Simulation summary

At the r2SCAN, quasi-harmonic to first order level, Ni3Si (Pm-3m) shows a mean linear thermal expansion at 300 K by r2SCAN of 11.1 10⁻⁶/K, a mean linear thermal expansion from 300 to 1000 K by r2SCAN of 12.1 10⁻⁶/K, a mean Grüneisen parameter at 300 K by r2SCAN of 2.17 and a thermal pressure coefficient at 300 K by r2SCAN of 7.80 MPa/K. As measured, Ni3Si (Pm-3m) has a linear thermal expansion coefficient of 9 10⁻⁶/K (300 K). According to r2SCAN, quasi-harmonic to first order, Li4IrGa2 (R-3m) has a mean linear thermal expansion at 300 K by r2SCAN of 24.5 10⁻⁶/K, a mean Grüneisen parameter at 300 K by r2SCAN of 1.05 and a thermal pressure coefficient at 300 K by r2SCAN of 2.60 MPa/K. According to r2SCAN, quasi-harmonic to first order, orthorhombic NiGaAl$_2$ (Pnma) has a mean linear thermal expansion at 300 K by r2SCAN of 12.4 10⁻⁶/K, a mean linear thermal expansion from 300 to 1000 K by r2SCAN of 13.4 10⁻⁶/K, a mean Grüneisen parameter at 300 K by r2SCAN of 1.67 and a thermal pressure coefficient at 300 K by r2SCAN of 4.35 MPa/K. At the r2SCAN, quasi-harmonic to first order level, BeO (F-43m) shows a mean linear thermal expansion at 300 K by r2SCAN of 4.7 10⁻⁶/K, a mean linear thermal expansion from 300 to 1000 K by r2SCAN of 8.0 10⁻⁶/K, a mean Grüneisen parameter at 300 K by r2SCAN of 1.00 and a thermal pressure coefficient at 300 K by r2SCAN of 3.04 MPa/K. In the lab, BeO (bromellite, P63mc) shows a Grüneisen parameter of 1.27 (298 K). In the lab, BeO (α, P63mc) shows a linear thermal expansion coefficient of 8.9 10⁻⁶/K (ceramic, 298 to 1273 K, 99.5% BeO, 2.90 g/cm3). According to r2SCAN, quasi-harmonic to first order, beta-Y$_2$Si$_2$O$_7$ has a mean linear thermal expansion at 300 K by r2SCAN of 1.7 10⁻⁶/K, a mean linear thermal expansion from 300 to 1000 K by r2SCAN of 2.9 10⁻⁶/K, a mean Grüneisen parameter at 300 K by r2SCAN of 0.34 and a thermal pressure coefficient at 300 K by r2SCAN of 0.74 MPa/K. Measurements on Y2Si2O7 (C2/m) find a linear thermal expansion coefficient of 5.2 10⁻⁶/K (polycrystal, 295 to 1523 K, dilatometry up to 1250 °C). According to r2SCAN, quasi-harmonic to first order, rhombohedral ScV(BO$_3$)$_2$ (R$\bar{3}$) has a mean linear thermal expansion at 300 K by r2SCAN of 5.1 10⁻⁶/K, a mean linear thermal expansion from 300 to 1000 K by r2SCAN of 6.5 10⁻⁶/K, a mean Grüneisen parameter at 300 K by r2SCAN of 1.02 and a thermal pressure coefficient at 300 K by r2SCAN of 2.74 MPa/K. According to r2SCAN, quasi-harmonic to first order, orthorhombic PtHfO$_4$ (Imma) has a mean linear thermal expansion at 300 K by r2SCAN of 2.6 10⁻⁶/K, a mean linear thermal expansion from 300 to 1000 K by r2SCAN of 4.0 10⁻⁶/K, a mean Grüneisen parameter at 300 K by r2SCAN of 0.51 and a thermal pressure coefficient at 300 K by r2SCAN of 1.34 MPa/K. At the r2SCAN, quasi-harmonic to first order level, Cs2NaErF6 (Fm-3m) shows a mean linear thermal expansion at 300 K by r2SCAN of 29.8 10⁻⁶/K, a mean Grüneisen parameter at 300 K by r2SCAN of 1.59 and a thermal pressure coefficient at 300 K by r2SCAN of 3.30 MPa/K.